Computed values

Q: What does DFT-HSE06 give for tetragonal MgHgZn2Se4 (space group #121)?
A: The stiffness matrix element C33 is 76.57 GPa, the stiffness matrix element C44 is 29.87 GPa, the Hill-averaged Poisson ratio is 0.326, the polycrystalline longitudinal elastic wave velocity vl is 3.921 km/s, the transverse elastic wave velocity in the polycrystal is 1.993 km/s and the Debye temperature from elastic wave velocities is 226.2 K.

In the lab, Sr2CrSbO6 (P-1) shows an ordered moment of 2.368 μB (for Cr, 2 K, neutron powder diffraction).
Task: estimate the DFT-r2SCAN result for Sr2CrSbO6 (space group C2/m).
Answer: maximum local spin moment 2.551 Bohr magnetons